Simulation summary

Y15WAu16 (space group Fm-3m) by r²SCAN → computed energy band gap 0.0 eV
Li2SrGeTe4 (space group I-42m) by HSE06+D3 → computed energy band gap 0.6 eV
bismuth indium tantalum oxide BiInTa2O8 (space group P-1, no. 2) by r²SCAN → computed energy band gap 3.6 eV
cesium silver fluoride Cs3Ag2F6 (space group C2/c, no. 15) by HSE06+D3 → computed energy band gap 2.6 eV
strontium lanthanum niobium oxide Sr3LaNb3O12 (space group R3, no. 146) by G0W0 with spin-orbit coupling → computed energy band gap 5.1 eV
Cd2NiTeO6 (space group P21/c, no. 14) by HSE06 → computed energy band gap 2.9 eV
CdSb2O6 (space group P-31m) by HSE06 → computed energy band gap 3.5 eV; vs lab value: band gap 3.48 eV (powder, diffuse reflectance)
silver phosphide AgP2 (space group P21/c, no. 14) by HSE06 → computed energy band gap 1.2 eV
olivine-type LiScSiO4 by HSE06 → computed energy band gap 6.7 eV
Sr2SeS (space group R-3m) by DD-RSH-CAM with spin-orbit coupling → computed energy band gap 3.8 eV
Zn3Te2Se (space group Cc, no. 9) by an optimally tuned hybrid with spin-orbit coupling → computed energy band gap 2.5 eV
NaC6H3O5N2·H2O (space group C2, no. 5) by HSE06 → computed energy band gap 2.5 eV